DFT-r2SCAN gives Mn2Fe5 (P-1, #2) a cell volume per atom of 12 Å³ per atom.
DFT-r2SCAN predicts that Ba2Sr3InAl5 (P-6m2, #187) has a cell volume per atom of 31 Å³ per atom.
DFT-r2SCAN predicts that LaPt4Sn (F-43m, #216) has a cell volume per atom of 19 Å³ per atom.
DFT-r2SCAN gives Nb2VFe (P4/mmm) a cell volume per atom of 15 Å³ per atom.
DFT-r2SCAN predicts that Er4(Te4O10)(SO4)4 (P-1, #2) has a cell volume per atom of 15 Å³ per atom. In the lab, it shows a volume of 14.58 Å³/atom (100 K, diffraction).
r²SCAN+rVV10 predicts that C18H12N4 (P-1, #2) has a cell volume per atom of 10 Å³ per atom. In experiments on C18H12N4 (P-1), the volume is 11.19 Å³/atom (295 K, diffraction).
DFT-r2SCAN gives SrGa2Al3 (C2/m, #12) a cell volume per atom of 21 Å³ per atom.
DFT-r2SCAN predicts that Mg3Zn3Ga (C2/m) has a cell volume per atom of 18 Å³ per atom.
DFT-r2SCAN predicts that Y7Pt2S2 (Imm2, #44) has a cell volume per atom of 25 Å³ per atom.
DFT-r2SCAN predicts that LaRhGa2Al4 (P4/mmm, #123) has a cell volume per atom of 19 Å³ per atom.
r²SCAN+rVV10 gives RbCdBr2F (P21/m, #11) a cell volume per atom of 27 Å³ per atom.
DFT-r2SCAN gives RhPt6Sb (P4/mmm, #123) a cell volume per atom of 16 Å³ per atom.
DFT-r2SCAN predicts that Pd6CuGa (P4/mmm, #123) has a cell volume per atom of 14 Å³ per atom.
DFT-r2SCAN gives Li7USe6 (R3, #146) a cell volume per atom of 21 Å³ per atom.
DFT-r2SCAN gives CsAg5F8 (C2/m, #12) a cell volume per atom of 16 Å³ per atom.
r²SCAN+rVV10 predicts that C24H28LiN8S4Sm (I-4, #82) has a cell volume per atom of 11 Å³ per atom.